Simulation summary

According to rev-vdW-DF2, Mo$_2$TiSSe$_5$ (#156) (remark: doubtful) has a density of states N(E) averaged over approximately E$_F$ ± 0.2 eV of 0.482 states/eV per atom.
At the HSE06 level, InGdSe$_2$ (#166) shows a V/N of 29.3 Å³ per atom.
At the r²SCAN level, In7AlN4P4 (P3m1) shows a ΔE$_f$ of -0.14 eV/atom.
According to rMS-RPBEl, Ba2Au3Sn4As (P-4m2) has a V/N of 26.7 Å³ per atom.
At the PET-MAD-S 1.6 (machine-learned potential) level, ZnNi$_3$O$_7$ (#148) shows a bulk modulus of 113 GPa.
According to PBEsol+DMFT, Sn$_2$Co$_4$Fe$_3$ (#164) has a max. long-lived d moment (PM state) of 2.588 μB and a largest unscreened (instantaneous) d-shell local moment of 2.770 μB.
According to r²SCAN, OsNaCsO$_4$ (#82) (under uniaxial strain of -1% in the [001] direction) has an electron effective mass m* of 4.34 m₀.
At the PET-OMat-S (machine-learned potential) level, Ni$_3$GeTe$_4$ (#121) shows a V/N of 25.0 Å³ per atom.
According to PBEsol, Al6O (R-3m) (remark: without LO-TO splitting) has an ω$_{max}$(Γ) of 666 cm^-1.
At the LDA level, Ti2CoAl3 (Cmmm) shows a density of states N(E) averaged over approximately E$_F$ ± 0.2 eV of 0.908 states/eV per atom and a largest local magnetic moment (spin contribution) of 0.000 μB.
According to r²SCAN, Ru$_3$Ta (#221) has a density of states N(E) averaged over approximately E$_F$ ± 0.2 eV of 1.049 states/eV per atom, an average Fermi velocity of 5.102 10⁵ m/s, a polycrystalline shear modulus in the Voigt-Reuss-Hill approximation of 137.3 GPa, a Hill-averaged Young's modulus of 357.3 GPa, an elastic constant C$_{11}$ of 416.6 GPa and an elastic constant C$_{12}$ of 239.8 GPa.
At the r²SCAN level, Ni$_4$PtRh$_5$ (#156) (under uniaxial strain of -2.4% in the [0001] direction) (remark: doubtful) shows a V/N of 12.8 Å³ per atom.
According to r²SCAN, Pd$_3$Nb$_4$ (#191) has a calculated density of 9.838 g/cm³, a mean distance to the closest neighbouring atom of 2.627 Å, a lattice parameter along the a axis of 5.177 Å, a unit-cell parameter c of 5.024 Å and an avg. NN distance at the Pd site (4 neighbors) of 2.589 Å.
According to PBEsol, MgCaSi$_2$P$_4$ (#82) (remark: doubtful) has an electron effective mass m* of 0.29 m₀.
At the PBEsol+D3(BJ) level, Mg$_4$S$_2$SeTe (#115) shows an orientationally averaged effective hole mass (harmonic average) of 0.633 m₀.
At the LC-ωPBE level, Nb$_2$NiBa$_3$O$_9$ (#164) shows a net spin moment of 0.13 μB per atom. Experimentally, Nb2NiBa3O9 (P-3m1) has a saturation moment per atom of 0.1467 μB (polycrystal, in a saturating field, 1.4 K, high-field DC magnetization).
At the PBEsol level, MnLaNP (#129) (ε$_{biax}$ = +3% in the (001) plane) shows a density of states N(E) averaged over approximately E$_F$ ± 0.2 eV of 0.523 states/eV per atom, a spin polarization P close to the Fermi level of 8.49 %, a largest local magnetic moment (spin contribution) of 0.534 μB, a magnetocrystalline anisotropy energy (positive for an easy axis) of -0.002 meV per atom, a volumetric magnetocrystalline anisotropy K$_{mc}$ (positive for easy axis, negative for easy plane) of -0.025 MJ/m³ and an orbital contribution to the magnetic moment of the most magnetic element of 0.000 μB.
At the GFN1-xTB (tight binding) level, Ga$_5$InP$_6$ (#25) (shear strain of +1.5% between the [100] and [010] directions) shows a strain energy per atom of 0.412 meV per atom and a shear stress of 0.388 GPa.
According to PET-OMat-S (machine-learned potential), MnTaMoIr (F-43m) (remark: without LO-TO splitting) has an ω$_{max}$(Γ) of 192 cm^-1.
According to RPA@PBEsol, VRuNiPt (Pmmm) (remark: doubtful: it includes the strain energy of another functional's geometry) has a ΔE$_f$ of -0.33 eV/atom.
According to r²SCAN, Au$_5$Mo (#10) (+1.6% (001) biaxial strain, out-of-plane dimension fixed) has a net spin moment of 0.00 μB per atom.
According to TPSS, TaYBa$_2$O$_6$ (#123) (remark: doubtful: it includes the strain energy of another functional's geometry) has a ΔE$_f$ of -3.11 eV/atom.
According to vdW-DF-C09, InAgMg$_5$ (#123) has a V/N of 22.0 Å³ per atom.
At the PET-OMat-S (machine-learned potential) level, Ni$_4$VTa (#59) (remark: without LO-TO splitting) shows an ω$_{max}$(Γ) of 298 cm^-1.
According to HSE06, B2 CoFe (Pm-3m) (+1.6% uniaxial strain along [001], other dimensions held) has a calculated energy gap of 0.00 eV. Experiment gives unstrained CoFe (phase not stated) a band gap of 0 eV (metallic, no gap).
At the HSE06+D3 level, N$_3$Cl (#36) (under 4 GPa) shows an electron effective mass m* of 1.10 m₀.
According to PBEsol, MnCsBr$_3$ (#221) has an orientationally averaged effective hole mass (harmonic average) of 0.735 m₀ and a largest local magnetic moment (spin contribution) of 4.166 μB. Measurements on MnCsBr3 (CsNiCl3 type, P63/mmc) find an ordered moment of 3.5 μB (for Mn, 4.5 K).
At the r²SCAN level, Al$_2$B$_4$PAs$_5$ (#8) shows a ΔE$_f$ of -0.12 eV/atom.
According to HSEsol, C$_{18}$H$_{12}$N$_2$S$_2$ (#2) (under 8 GPa) has a calculated energy gap of 0.00 eV.
At the PBEsol level, tetragonal AgTe2Tm shows a net spin moment of 0.43 μB per atom.
According to PET-MAD-S 1.6+D3(BJ) (machine-learned potential), Zn$_5$Hg$_2$S$_7$ (#119) (ε$_{biax}$ = -2% in the (001) plane) has a strain energy per atom of 3.944 meV per atom and a mean biaxial stress (tension positive) of -1.541 GPa.
At the WC level, ordered Ta$_{0.5}$Nb$_{0.5}$Co$_2$ (#186) (NM calculation) (remark: doubtful: it includes the strain energy of another functional's geometry) shows an energy relative to the ferromagnetically initialized state of 0.37 meV per Co atom.